Computed values

formula	space group	system	functional	remark	result	expt.
TlCrMo2O8	No. 164	-	PBE+U	-	lattice constant a 5.735 Å; c 7.629 Å	-
Tb3Fe4Sn4	Fmm2	-	PBE	-	lattice constant a 10.98 Å; unit-cell parameter b 11.05 Å; c 7.829 Å	-
Mg2Cd3HgTe6	Cm	-	PBE	-	lattice constant a 20.24 Å; unit-cell parameter b 4.673 Å; c 9.320 Å; density 5.234 g cm⁻³; average nearest-neighbor distance ⟨dNN⟩ 2.840 Å; conventional unit cell angle β 103.3 degrees	-
Al6P2As3Sb	No. 8	uniaxial strain ∥ [001]: +0.8%	PBE	-	lattice constant a 6.994 Å; unit-cell parameter b 12.11 Å; c 6.703 Å; density 3.335 g cm⁻³; average nearest-neighbor distance ⟨dNN⟩ 2.451 Å; shortest bond length from P to its first coordination sphere 2.411 Å	-
ilmenite-type SnMnO3	No. 148	at a pressure of 2.5 GPa	PBEsol	-	lattice constant a 5.339 Å; c 14.27 Å; density 6.269 g cm⁻³; average nearest-neighbor distance ⟨dNN⟩ 2.054 Å; shortest bond length from Mn to its first coordination sphere 2.079 Å; longest Mn–neighbour distance in the first coordination sphere 2.289 Å	SnMnO3 (R-3) at ambient pressure: a = 5.359, c = 14.505 Å (diffraction)
HfSnS2Se2	P3m1	-3% biaxial strain in the (0001) plane	PBE+D3(BJ)	-	lattice constant a 3.595 Å; c 12.08 Å; density 6.375 g cm⁻³; average nearest-neighbor distance ⟨dNN⟩ 2.583 Å; shortest bond length from S to its first coordination sphere 2.523 Å; longest S–neighbour distance in the first coordination sphere 2.567 Å	-
Pb4SSe2Te	No. 160	biaxially strained by +0.5% in the (0001) plane	PBE	-	lattice constant a 4.441 Å; c 43.10 Å; density 7.757 g cm⁻³; average nearest-neighbor distance ⟨dNN⟩ 3.102 Å; shortest bond length from Se to its first coordination sphere 3.107 Å; longest Se–neighbour distance in the first coordination sphere 3.126 Å	-
TaNbRu5Pt	No. 25	-	PBE	-	lattice constant a 3.905 Å; unit-cell parameter b 3.913 Å; c 7.799 Å; density 13.57 g cm⁻³; average nearest-neighbor distance ⟨dNN⟩ 2.744 Å; shortest bond length from Ru to its first coordination sphere 2.727 Å	-
HfTiSnSiO8	I-4m2	at 4 GPa	PBEsol	-	lattice constant a 6.457 Å; c 6.404 Å; density 6.233 g cm⁻³; average nearest-neighbor distance ⟨dNN⟩ 1.808 Å; shortest bond length from O to its first coordination sphere 1.631 Å; longest O–neighbour distance in the first coordination sphere 1.914 Å	-
WCoSi	No. 38	uniaxial strain ∥ [010]: +1.6%	PBE	-	lattice constant a 7.527 Å; unit-cell parameter b 4.921 Å; c 8.077 Å; density 12.03 g cm⁻³; average nearest-neighbor distance ⟨dNN⟩ 2.420 Å; shortest bond length from Co to its first coordination sphere 2.254 Å	-
ScPb2SbO6	No. 44	-	PBE	-	lattice constant a 5.778 Å; unit-cell parameter b 8.187 Å; c 5.889 Å; density 8.072 g cm⁻³; average nearest-neighbor distance ⟨dNN⟩ 2.097 Å	-
Na3Ca3NiAs4	No. 186	-	PBE	-	lattice constant a 9.353 Å; c 7.073 Å	-
MgGeN2	No. 156	-	PBEsol	-	lattice constant a 3.209 Å; c 5.369 Å; density 4.333 g cm⁻³; average nearest-neighbor distance ⟨dNN⟩ 1.875 Å; shortest bond length from Ge to its first coordination sphere 1.758 Å; longest Ge–neighbour distance in the first coordination sphere 1.997 Å	MgGeN2 (Pna21): density 4.41 g/cm³ (X-ray density, X-ray powder diffraction)
SnS	No. 62	biaxially strained by -0.8% in the (010) plane	PBEsol	-	lattice constant a 11.05 Å; unit-cell parameter b 4.008 Å; c 4.195 Å; density 5.390 g cm⁻³; average nearest-neighbor distance ⟨dNN⟩ 2.620 Å; shortest bond length from Sn to its first coordination sphere 2.620 Å	SnS (orthorhombic, Pnma): a = 4.329 Å (a, setting, XRD, on the paper's own axes); unstrained SnS (herzenbergite, Pnma): density 5.22 g/cm³
HfZrTi2O8	Pm	-2% uniaxial strain along [001]	PBEsol	-	lattice constant a 6.302 Å; unit-cell parameter b 3.907 Å; c 9.073 Å; density 3.668 g cm⁻³; average nearest-neighbor distance ⟨dNN⟩ 1.883 Å; shortest bond length from Zr to its first coordination sphere 1.963 Å	-
Sn2ZnO3	No. 99	-	rev-vdW-DF2	-	lattice constant a 3.873 Å; c 14.04 Å; density 5.529 g cm⁻³; average nearest-neighbor distance ⟨dNN⟩ 2.128 Å	-
BN	F-43m	-	PBEsol	-	lattice constant a 3.604 Å; density 3.520 g cm⁻³; average nearest-neighbor distance ⟨dNN⟩ 1.561 Å; shortest bond length from B to its first coordination sphere 1.561 Å; longest B–neighbour distance in the first coordination sphere 1.561 Å	a = 3.615 Å (zincblende, 298 K), density 3.48 g/cm³ (cubic, zincblende, theoretical density)
alpha-TeVO4	-	uniaxial strain ∥ [100]: +1.5%	PBE	-	lattice constant a 5.199 Å; unit-cell parameter b 4.992 Å; c 12.74 Å; density 5.090 g cm⁻³; average nearest-neighbor distance ⟨dNN⟩ 1.864 Å; shortest bond length from V to its first coordination sphere 1.716 Å	TeVO4 (monoclinic beta, P21/c): a = 4.381, b = 13.509, c = 5.442 Å (300 K, synchrotron powder XRD, on the paper's own axes)
Ti2Mo2CN	No. 119	at a pressure of 12 GPa	r²SCAN	-	lattice constant a 4.214 Å; c 8.067 Å; density 7.273 g cm⁻³; average nearest-neighbor distance ⟨dNN⟩ 2.003 Å; shortest bond length from Ti to its first coordination sphere 2.026 Å; longest Ti–neighbour distance in the first coordination sphere 2.107 Å	-
TiTaC	No. 156	-	PBE	-	lattice constant a 3.083 Å; c 4.927 Å; density 9.857 g cm⁻³; average nearest-neighbor distance ⟨dNN⟩ 2.156 Å	-
Hf5N5O2	No. 12	-	r²SCAN	-	lattice constant a 10.35 Å; unit-cell parameter b 3.051 Å; c 9.062 Å; density 11.98 g cm⁻³; average nearest-neighbor distance ⟨dNN⟩ 2.160 Å; conventional unit cell angle β 105.5 degrees	-
GdCu9In2	No. 127	-	PBE+U	-	lattice constant a 8.508 Å; c 5.017 Å	-
Ag3SnP7	No. 11	-	r²SCAN	-	lattice constant a 6.377 Å; unit-cell parameter b 11.13 Å; c 6.532 Å; density 4.970 g cm⁻³; average nearest-neighbor distance ⟨dNN⟩ 2.310 Å; conventional unit cell angle β 108.3 degrees	a = 6.36, b = 11.071, c = 6.518 Å (diffraction structure determination, on the paper's own axes)
AlSb	No. 166	at a pressure of 4 GPa	r²SCAN	doubtful: the k-mesh, or the interpolation on it, may be too coarse	lattice constant a 3.187 Å; c 14.50 Å; average nearest-neighbor distance ⟨dNN⟩ 3.038 Å; shortest bond length from Sb to its first coordination sphere 3.038 Å; longest Sb–neighbour distance in the first coordination sphere 3.187 Å	-
SrGaAl2Si	P-3m1	+1% uniaxial strain along [1-100]	r²SCAN	-	lattice constant a 4.193 Å; c 15.44 Å; density 3.410 g cm⁻³; average nearest-neighbor distance ⟨dNN⟩ 2.689 Å; shortest bond length from Al to its first coordination sphere 2.550 Å; longest Al–neighbour distance in the first coordination sphere 2.967 Å	-
In3AlN4	Pm	-	PBEsol	-	lattice constant a 5.547 Å; unit-cell parameter b 3.413 Å; c 5.953 Å; density 6.299 g cm⁻³; average nearest-neighbor distance ⟨dNN⟩ 2.020 Å; conventional unit cell angle β 90.24 degrees	-
NiAs-type ScTe	-	biaxially strained by +3% in the (0001) plane	PBEsol	-	lattice constant a 4.164 Å; c 6.700 Å; density 5.697 g cm⁻³; average nearest-neighbor distance ⟨dNN⟩ 2.930 Å; shortest bond length from Te to its first coordination sphere 2.930 Å; longest Te–neighbour distance in the first coordination sphere 2.930 Å	unstrained ScTe (NiAs type, P63/mmc): a = 4.12, c = 6.748 Å (298 K); unstrained ScTe (hexagonal, P63/mmc): density 5.65 g/cm³ (298 K)
antifluorite Ir2P	-	-	PBEsol	-	lattice constant a 5.540 Å; density 16.23 g cm⁻³; average nearest-neighbor distance ⟨dNN⟩ 2.399 Å	a = 5.535 Å (antifluorite), density 16.163 g/cm³ (x-ray)
PbCdTe2	No. 12	biaxially strained by -1.5% in the (001) plane	PBE	-	lattice constant a 14.59 Å; unit-cell parameter b 4.418 Å; c 7.852 Å; density 7.659 g cm⁻³; average nearest-neighbor distance ⟨dNN⟩ 3.090 Å; shortest bond length from Cd to its first coordination sphere 3.028 Å	-
MoSe2	-	2D sheet	PBEsol	-	lattice constant a 3.270 Å; average nearest-neighbor distance ⟨dNN⟩ 2.517 Å; height difference Δz between the highest and lowest atoms 3.329 Å	-
Ti3MoCo2	Fmm2	+2% uniaxial strain along [100]	PBE	-	lattice constant a 5.051 Å; unit-cell parameter b 8.542 Å; c 8.066 Å; density 6.822 g cm⁻³; average nearest-neighbor distance ⟨dNN⟩ 2.517 Å; shortest bond length from Mo to its first coordination sphere 2.575 Å	-
GeSi2O6	No. 21	uniaxial strain ∥ [010]: +1.5%	PBE	-	lattice constant a 5.189 Å; unit-cell parameter b 9.279 Å; c 5.678 Å; density 2.731 g cm⁻³; average nearest-neighbor distance ⟨dNN⟩ 1.648 Å; shortest bond length from O to its first coordination sphere 1.630 Å	-